## tetragonal CuZn$_2$GaTe$_4$ (I$\bar{4}$2m), on the lattice of CuCd2GaTe4
r²SCAN0 results
computed band gap: 2.02 eV

## monoclinic Sr$_2$GaTaO$_6$ (strontium gallium tantalate) (C2/m)
DD-r²SCANH+SOC results
computed minimum vertical band gap: 6.692 eV

## tetragonal B$_2$PN (P$\bar{4}$m2)
LDA (VWN) results
hole effective mass m$_h$* harmonically averaged over directions: 0.275 m_e

## monoclinic Cs$_2$RbIr$_3$S$_6$ (Cm)
r²SCAN+SOC results
remark: doubtful: it includes the strain energy of another functional's geometry
enthalpy of mixing ΔH$_{mix}$ from the R3m end members CsIrS$_2$ and RbIrS$_2$: 3.480 meV atom⁻¹

## MoNb (Fd-3m), on the lattice of TaNb
DFT-LDA results
remark: doubtful
mean Fermi speed: 6.770 10⁵ m/s

## TaZnGa2 (P4/mmm)
PET-OMAD-S (machine-learned potential) results
C$_{44}$: 61.21 GPa
Poisson's ratio (Hill): 0.331
polycrystalline longitudinal sound velocity: 4.203 km s⁻¹
polycrystalline shear wave velocity: 2.115 km s⁻¹
Debye characteristic temperature from elastic data: 285.9 K

## tetragonal CaSeO$_4$ (calcium selenate) (I4$_1$/amd)
r2SCAN meta-GGA results
volume: 13.7 Å3/atom

## rhombohedral Zr$_3$N$_4$ (trizirconium tetranitride) (R$\bar{3}$m)
DFT (PBEsol) results
E$_f$: -1.64 eV/atom

## CsInSe2 (I-4m2)
DFT (PBEsol) results
hole effective mass m$_h$* harmonically averaged over directions: 0.993 m_e
Hill shear modulus: 16.25 GPa
VRH Young's modulus: 41.20 GPa
C$_{11}$: 63.71 GPa
C$_{12}$: 8.66 GPa

## Li2PbGeSe4 (I-42m)
rSCAN results
computed band gap: 1.89 eV

## monoclinic SrCa$_5$P$_3$At$_3$ (Cm)
r2SCAN meta-GGA results
ε$_s$: 11.8

## tetragonal BeZnGe$_2$As$_4$ (I$\bar{4}$)
HISS results
computed band gap: 1.68 eV

## tetragonal Y$_2$HfIn$_3$ (P4/mmm)
r2SCAN meta-GGA results
density ρ: 7.964 g cm⁻³
average nearest-neighbour interatomic distance: 3.195 Å
cell length a: 3.324 Å
c lattice constant: 13.23 Å
Y-site bond length averaged over the 12 nearest neighbours: 3.291 Å

## tetragonal YGeS (P4/nmm)
HSEsol results
computed band gap: 0.00 eV

## monoclinic Sn$_2$PtS$_4$Se$_2$ (C2/m), +1% biaxial strain in the (100) plane, other dimensions held
GW (G₀W₀@HSE06) results
computed band gap: 1.54 eV

## tetragonal Na$_2$BrF (P4/mmm)
PBEsol+D3(BJ) results
volume: 19.5 Å3/atom

## tetragonal ZrTa$_2$Al$_4$ (I4/mmm)
HSE06 hybrid DFT results
remark: doubtful: the average over energy may be far from the value at the Fermi level itself, and can even change the other way
D(E) averaged from about 0.2 eV below to about 0.2 eV above E$_F$: 0.212 states/eV per atom

## 4H-zinc(II) sulfide, -0.5% uniaxial strain along [0001]
HSE06 hybrid DFT results
average lateral strain: 0.321 %

## cubic CrSnO$_4$ (P2$_1$3)
HSE06 hybrid DFT results
volume: 15.5 Å3/atom

## Zr5Hg (P4/mmm)
HSE06 hybrid DFT results
computed band gap: 0.00 eV

## PdZn3 (I4/mmm)
optB86b-vdW results
D(E) averaged from about 0.2 eV below to about 0.2 eV above E$_F$: 0.211 states/eV per atom
mean Fermi speed: 10.29 10⁵ m/s

## SiC (P42/mnm)
DD-RSH-CAM results
computed band gap: 3.22 eV
measured: SiC (4H polytype, P63mc): band gap 3.26 eV

## orthorhombic GaAl$_2$BP$_4$ (Pmm2)
r²SCAN+rVV10 results
volume: 17.9 Å3/atom

## Al4C2SSe (I-4), +3.6% shear strain between [100] and [001]
DFT (PBEsol) results
computed band gap: 1.25 eV